Chevrel-phase TlMo6Se8 by a Pourbaix diagram (r²SCAN, with tabulated energies of ions and oxides) → fraction of non-O, non-H atoms dissolved or released as gas at pH 0 and 0 V 20 %, volume ratio of oxygen-containing solid products to the parent phase at pH 0 and 0 V 0.0, Pourbaix decomposition energy at pH 0 and 0 V 0.26 eV per atom
NiSeS [P213, No. 198] by a Pourbaix diagram (r²SCAN, with tabulated energies of ions and oxides) → fraction of non-O, non-H atoms dissolved or released as gas at pH 0 and 0 V 100 %, volume ratio of oxygen-containing solid products to the parent phase at pH 0 and 0 V 0.0, Pourbaix decomposition energy at pH 0 and 0 V 0.31 eV per atom
NiTeSe [P21/c, No. 14] by a Pourbaix diagram (r²SCAN, with tabulated energies of ions and oxides) → fraction of non-O, non-H atoms dissolved or released as gas at pH 0 and 0 V 67 %, volume ratio of oxygen-containing solid products to the parent phase at pH 0 and 0 V 0.0, Pourbaix decomposition energy at pH 0 and 0 V 0.17 eV per atom